Compound	Space group	Case	Theory	Calculated smallest direct gap [eV]	experiment
anatase-type ZrO2	I41/amd	+1% biaxial strain in the (001) plane	GW (G0W0@PBE)	5.768	unstrained ZrO2 (monoclinic, P21/c): smallest direct gap 5.3 eV (electron energy loss spectroscopy)
Li₂HfF₆	P-31m, #162	-	HSE06@PBE	10.20	-
Bi₃AsSeSTe₄	-	sheet, fixed Bi₃SbSeSTe₄ cell	PBE0@PBE	2.045	-
SrZrO₃	Pm-3m, #221	fixed BaZrO₃ cell	GW (G0W0@PBE)	5.081	-
Cs₂CdSe₂O₆	R-3m, #166	-0.75% (10-10) biaxial strain	LDA	4.043	-
Ge₂SnTiO₆	P4/mmm, #123	-	HSE06	3.131	-
GaAlAsSb	R3m, #160	under 2 GPa pressure	PBEsol	0.349	-
Ba₃Sn₂	P4₃2₁2, #96	-	HSE06	1.028	-
rock-salt LiF	-	+0.5% (001) biaxial strain	HSE06@PBE	10.98	unstrained LiF (Fm-3m): band gap 13.7 eV (single crystal, direct)
InGaS2	P-6m2	-1.5% uniaxial strain along [0001]	PBE+D3(BJ)	0.943	-
AlI3O9	P63	on the lattice of GaI3O9	r²SCAN	3.944	-
Na5Cl4Br	R-3m	-2.25% biaxial strain in the (0001) plane, other dimensions held	PBEsol0	6.216	-